Bi3SbTe6 [Cm] | rVV10 | volume 36 Å3/atom
C4TaV2W [P3m1] | PET-OMat-S (machine-learned potential) | volume 10 Å3/atom
FrZnI3 [P63/mmc] | r²SCAN | volume 41 Å3/atom
TaNbPt4Al6 [I4/mmm] | optPBE-vdW | volume 16 Å3/atom
CdCl6Cs2Ge [Fm-3m] | WC | volume 29 Å3/atom
Al2Rh2Y [Fmmm] | PET-MAD-S 1.6 (machine-learned potential) | volume 18 Å3/atom
Fe2O9PbSr3 [P-3m1] | HSE06 | volume 12 Å3/atom
Al3RhS6 [R-3], +0.8% strain applied along the [0001] axis | LDA | volume 17 Å3/atom
MgZnTe2 [I-42d], +1% biaxial strain in the (110) plane | PET-OMAD-S (machine-learned potential) | volume 31 Å3/atom
anticotunnite Li2O, -0.8% strain applied along the [100] axis | r²SCAN | volume 8 Å3/atom; vs experiment: unstrained Li2O (Fm-3m): volume = 8.19 Å³/atom (diffraction)
C2SiTi [P3m1] | HSE06 | volume 12 Å3/atom
C5Ti3W2 [P-6m2] | LDA | volume 10 Å3/atom